Simulation summary

Crystal & Space group & experiment & Method & Mean atomic volume [Å³/atom] \\
\hline
V$_2$LaNaO$_6$ & Fm$\bar{3}$m & - & r²SCAN & 10.9 \\
GaCo$_4$Mn$_2$ & R$\bar{3}$m & - & r²SCAN & 11.5 \\
CoBiGeO$_5$ & P2$_1$/c & - & r2SCAN+U+rVV10 & 11.8 \\
InCuAsO$_5$ & P4$_2$/m & - & r2SCAN+rVV10 & 11.0 \\
AlMn$_3$Ti$_2$ & C2/m & - & r²SCAN & 14.6 \\
Cu$_2$K$_3$F$_9$ & R$\bar{3}$c & - & r²SCAN & 14.1 \\
B$_{46}$C$_{13}$ & P1 & - & r²SCAN & 7.1 \\
ReFeNi2 & Pmma & - & r²SCAN & 11.8 \\
NiCu2GeP4 & P21 & - & r2SCAN+rVV10 & 15.7 \\
MgBeH4 & Cmcm & - & r²SCAN & 8.9 \\
BeZn$_2$Te$_3$ & P3$_1$ & - & r2SCAN+rVV10 & 26.2 \\
PdFeSbO$_5$ & P$\bar{1}$ & - & r2SCAN+U+rVV10 & 11.3 \\
NaMn2O3 & P-31m & - & r2SCAN+U & 11.6 \\
MnHfB$_4$ & P6/mmm & - & r²SCAN & 8.9 \\
AlScO$_3$ & Cmcm & AlScO3 (Pnma): volume = 9.30 Å³/atom (293 K, diffraction) & r²SCAN & 9.1 \\
Ni$_3$MnSi$_8$ & Pm$\bar{3}$m & - & r²SCAN & 13.0 \\
VSr$_2$O$_4$F & C2/c & - & r²SCAN & 15.6 \\
Eu$_2$Cs$_3$Cl$_9$ & P$\bar{3}$m1 & - & r2SCAN+rVV10 & 32.5 \\
In$_2$BaGe$_2$As$_2$ & P$\bar{3}$m1 & - & r2SCAN+rVV10 & 27.7 \\
ZrBa$_3$O$_5$ & Immm & - & r²SCAN & 18.1 \\
TaN2 & C2/m & - & r²SCAN & 13.6 \\
CdLaAsO & P4/nmm & - & r2SCAN+rVV10 & 20.4 \\
LaNbV2Se5 & Cmcm & - & r2SCAN+rVV10 & 21.9 \\
W$_3$Nb$_6$Sr$_3$NaTe$_3$O$_{36}$ & P$\bar{3}$m1 & - & r²SCAN & 13.7 \\
MgBeO2 & P41212 & - & r²SCAN & 9.3 \\
CrHfTiO7 & Pbcm & - & r2SCAN+rVV10 & 13.1 \\
MnV$_5$Nb$_2$SiB$_4$ & P4cc & - & r²SCAN & 11.2 \\
ThC & P6$_3$/mmc & ThC (Fm-3m): volume = 24.46 Å³/atom (diffraction) & r²SCAN & 19.2 \\
VNbO$_5$ & Pmn2$_1$ & - & r²SCAN & 13.1 \\
Ni$_3$HgSbO$_8$ & R$\bar{3}$m & - & r2SCAN+U & 14.3 \\
Al$_3$BiTe$_3$ & R$\bar{3}$m & - & r2SCAN+rVV10 & 32.3 \\
Bi$_2$MnHf$_6$ & P$\bar{6}$2m & - & r²SCAN & 21.8 \\